formula, space group, system, functional, remark, result, experiment
CrSSe, "P2/m, No. 10", -, DFT-LDA, doubtful, density of states within about 0.2 eV of the Fermi energy 0.586 states/eV per atom, -
Sn6MgZnO8, -, sheet, WC, doubtful, E_vac − E_VBM 4.89 eV, -
Li2Ga2SeTe3, "Fmm2, No. 42", -, MACE-MPA-0 (machine-learned potential), without LO-TO splitting, highest-frequency Γ mode without LO–TO splitting 228 cm^-1, -
rhombohedral Sb, R-3m, -1% biaxial strain in the (0001) plane, DFT (PBEsol), -, volume per atom 29.5 Å³/atom, "unstrained Sb (R-3m): volume = 29.99 Å³/atom (78 K, diffraction)"